Simulation summary

| Formula | Symmetry | Case | Method | Remark | Calculated energy band gap [eV] | experiment |
|---|---|---|---|---|---|---|
| CdSn2Se3 | I4/mmm | - | HSE06 | - | 0.00 | - |
| rhombohedral LaPb₂BiO₆ (lanthanum lead bismuth oxide) | R3̄ | - | PBE0@PBE | - | 3.53 | - |
| monoclinic Ag₂SiTe₃ | Cm | applied [100]–[010] shear of +4.5% | PBEsol | - | 0.00 | - |
| C12H30I4N2 | C2/m | at 1.5 GPa | HSE06 | - | 2.84 | - |
| tetragonal intermetallic VCrPt₆ | P4/mmm | - | HSE06 | - | 0.00 | - |
| ZrIr7 | Fm-3m | +2% uniaxial strain along [110] | LAK | - | 0.00 | - |
| TaRh4Al5 | P4/mmm | - | HSE06 | - | 0.00 | - |
| Cu2GaAlTe2Se2 | C2 | - | HSE06 | - | 1.51 | - |
| In3NAsSb | Cm | - | HSEsol | - | 0.00 | - |
| Hf2PtSi2 | Immm | - | PBEsol | - | 0.00 | - |
| monoclinic silicon diselenide (SiSe₂) | P2₁/c | - | LDA | - | 2.30 | SiSe2 (phase not stated): band gap = 2.4 eV |
| Ta2GaCl6 | C2/m | -1.5% biaxial strain in the (001) plane, other dimensions held | rev-vdW-DF2 | - | 0.00 | - |
| orthorhombic CuHfSn₄ZnZr | Pmm2 | - | LDA | - | 0.00 | - |
| FeCoPtAu5 | Pmm2 | - | HSE06 | - | 0.00 | - |
| monoclinic LaBiO₄ (lanthanum bismuth oxide) | C2/c | +1% strain along [010], no Poisson relaxation | HSE06 | - | 2.63 | - |
| B4 magnesium selenide | - | - | TASK | - | 5.06 | MgSe (zinc blende, F-43m): band gap = 4.05 eV (300 K) |
| magnesium metagermanate ilmenite | - | -1.5% strain along [11̄00], no Poisson relaxation | PBEsol | - | 4.06 | unstrained MgGeO3 (Pbca): optical gap = 5.68 eV (polycrystal, 295 K, diffuse reflectance) |
| triclinic ordered SbTeSe₀.₇₅S₀.₂₅ | P1 | -3% axial strain in the [010] direction | HSE06 | - | 0.00 | - |
| monoclinic C₂H₁₂In₂N₂ | P2₁/c | - | PBEsol+D3(BJ) | - | 3.97 | - |
| cubic calcium hexafluorotitanate (CaTiF₆) | Fm3̄m | - | HSE06 | - | 7.07 | - |
| Mg2HgO3 | P2/m | - | rSCAN | doubtful: the gap is so narrow that the bands may be crossed or inverted | 0.14 | - |
| tetragonal Ca₄Ti₃O₁₀ (calcium titanium oxide) | I4/mmm | P = 20 GPa | TPSSh | - | 2.94 | - |
| rock salt barium sulfide | Fm3̄m | (111) in-plane biaxial strain of +1.6% | r²SCAN0 | - | 3.95 | unstrained BaS (Fm-3m): band gap = 3.78 eV |
| tetragonal Mn₂Pd₁₂BiSb (manganese palladium bismuth antimonide) | I4/mmm | ↑↓↑↓ spin stacking of (101) planes | MS0 | - | 0.00 | - |
| triclinic C₁₂H₂₄N₂S₂ | P1̄ | P = 4.5 GPa | evGW0@r²SCAN | - | 4.27 | - |
| Sc4Sb2PSe | P4/mmm | on the lattice of Sc4As2PSe | HSE06 | - | 0.00 | - |
| TlNO2 | P3121 | +2.4% biaxial strain in the (0001) plane | optB88-vdW | - | 1.76 | - |
| orthorhombic intermetallic CoSnAl₂ | Cmcm | - | PBEsol | - | 0.00 | - |
| monoclinic ordered Sc₀.₅In₀.₂₅Al₀.₂₅N | Cm | - | WC | - | 1.26 | - |
| tetragonal intermetallic Ti₂Ir | I4/mcm | - | r2SCAN | - | 0.00 | - |
| rhombohedral RbPrS₂ (rubidium praseodymium sulfide) | R3̄m | (0001) in-plane biaxial strain of -0.75% | PBEsol | - | 0.00 | - |
| GaIn3N3As | P3m1 | - | WC | - | 0.00 | - |